mBEEF run on Zr-Rh-Ag compound Zr4RhAg (Cmmm, orthorhombic) (remark: doubtful: it includes the strain energy of another functional's geometry) finished: E_form = -0.37 eV/atom
hybrid DFT (HSE06) run on HfTiGe2O8 (P2/c, monoclinic), m/n superlattice, m = 2, n = 2 finished: theoretical bandgap = 4.23 eV
MACE-MPA-0 (machine-learned potential) run on Nb2Ta2Co6AgIr (R3m, rhombohedral), m/n superlattice, m = 1, n = 1 finished: Hill shear modulus = 79.20 GPa, Hill-averaged Young's modulus = 212.4 GPa, C11 = 368.9 GPa, C12 = 184.3 GPa, C13 = 159.6 GPa, C33 = 280.9 GPa
PBEsol+DMFT run on lanthanum palladium gallium nitride (LaPdGaN) (P4/nmm, tetragonal) finished: theoretical bandgap = 0.00 eV
DFT-PBEsol run on Pd-Au compound PdAu (R-3m, rhombohedral), m/n superlattice, m = 4, n = 4 finished: cell volume per atom = 16.1 Å³/atom
DFT-PBEsol run on strontium rhodium oxide (SrRhO) (P42/mmc, tetragonal) finished: cell volume per atom = 17.7 Å³/atom
evGW0@PBEsol run on CuBSeS (P-4), 2 + 2 superlattice finished: theoretical bandgap = 2.22 eV
DFT-PBEsol run on Zr6CdIn (Pm-3), 1 + 1 superlattice finished: theoretical bandgap = 0.00 eV
MS-B86bl run on MgYCuAsP (P3m1, trigonal), m/n superlattice, m = 1, n = 1 finished: E_form = -0.89 eV/atom
RPA@r²SCAN run on iron ruthenium silicide (FeRuSi4) (P4/mmm, tetragonal), m/n superlattice, m = 1, n = 1 finished: E_form = -0.26 eV/atom
MVS run on GaSe, sheet, two layers, turned 180°, Se over a deeper Se finished: ionisation energy = 6.06 eV
DFT (LDA) run on VSe2H, freestanding sheet, parallel bilayer, Se-on-V stacking finished: electron affinity χ = 4.63 eV
DFT-PBEsol run on Hf-Fe compound Hf2Fe7 (C2/m, monoclinic) finished: cell volume per atom = 13.0 Å³/atom
DFT (r2SCAN) run on Sr2MnZnO2SeS (P3m1), 2 + 2 superlattice finished: E_form = -2.08 eV/atom
DFT (r2SCAN) run on FeNiZn4CdAg (Pmmm, orthorhombic), m/n superlattice, m = 1, n = 1 (remark: doubtful: it includes the strain energy of another functional's geometry) finished: E_form = 0.06 eV/atom
DFT (r2SCAN) run on silicon phosphide, freestanding sheet, 180°-twisted bilayer, P-on-Si stacking finished: ionisation energy = 5.76 eV
DFT (LDA) run on post-perovskite magnesium metagermanate finished: theoretical bandgap = 2.74 eV; vs observed: MgGeO3 (Pbca): optical gap 5.68 eV (polycrystal, 295 K, diffuse reflectance)
HSE03 run on Mg-Co-Cd compound Mg2CoCd3 (R-3m, rhombohedral) finished: N(E) within ~0.4 eV of E_F = 0.251 states/eV per atom, spin polarization around the Fermi energy = -10.32 %, maximum local spin moment = 1.973 Bohr magnetons
DFT (LDA) run on Ca2Sn2AsP (P4mm, tetragonal) (remark: doubtful: it includes the strain energy of another functional's geometry) finished: E_form = -0.78 eV/atom
DFT-PBEsol run on nickel iridium germanide (NiIrGe2) (Pmc21, orthorhombic), m/n superlattice, m = 1, n = 1 finished: spectral reflectance at 589 nm = 48.97 %, index of refraction n for 589 nm light = 3.407, 589 nm extinction coefficient = 2.699, index of refraction n for 193 nm light = 1.670, 193 nm extinction coefficient = 2.516
DFT (r2SCAN) run on Cu2SiGeAs2Te2 (R3m, rhombohedral), m/n superlattice, m = 1, n = 1 finished: ρ_calc = 5.479 g/cc, nearest-neighbor distance averaged over all atoms = 2.429 Å, length of lattice vector a = 4.073 Å, lattice constant c = 40.04 Å, average distance from Ge to its 4 nearest neighbors = 2.561 Å, average distance from Si to its 4 nearest neighbors = 2.517 Å
rVV10 run on SiGeS4 (P-3m1), 2 + 2 superlattice finished: theoretical bandgap = 0.49 eV
PET-OMat-S (machine-learned potential) run on Gd-Sc-Cu compound GdScCu4 (Pmna, orthorhombic), m/n superlattice, m = 2, n = 2 finished: Hill shear modulus = 20.06 GPa, Hill-averaged Young's modulus = 55.86 GPa, Poisson's ratio (Hill) = 0.392, polycrystalline P-wave velocity = 3.890 km s⁻¹, transverse elastic wave velocity in the polycrystal = 1.639 km s⁻¹, elastic-constant Debye temperature T_D = 215.0 K
optPBE-vdW run on TiHfCN (C2/m, monoclinic) finished: theoretical bandgap = 0.00 eV